Calculated properties

## Co3Pd in Imm2, No. 44, FM state
DFT (PBE) results
density of states within about 0.4 eV of the Fermi level: 0.942 states/eV per atom
spin polarisation near the Fermi level: -67.14 %
largest spin moment on one atom: 1.794 μB

## GaSnB2 in R-3m, No. 166, under 7.5 GPa pressure
SevenNet-l3i5 (machine-learned potential) results
volume: 12.8 Å³/atom

## MgO in P42/mnm, No. 136
DFT (PBEsol) results
computed band gap: 3.37 eV
lab value: MgO (Fm-3m): band gap = 7.7 eV (approximate)

## BiSbSeTe2 in R3m, No. 160
optB88-vdW results
bulk modulus: 30 GPa

## NaCl-type BaO, under 4 GPa pressure
revTPSS results
volume: 20.7 Å³/atom

## Ba2SnTiO6 in P4/mmm
DFT (PBEsol) results
volume: 13.3 Å³/atom

## HGaO2 in Pa-3, No. 205
DFT (PBE) results
formation energy: -1.43 eV/atom
lab value: HGaO2 (Pnma): formation enthalpy = -705.1 kJ/mol (powder, from solubility measurements and heat-capacity entropy)

## KTi2CP in P4mm, No. 99
DFT (PBEsol) results
computed band gap: 0.00 eV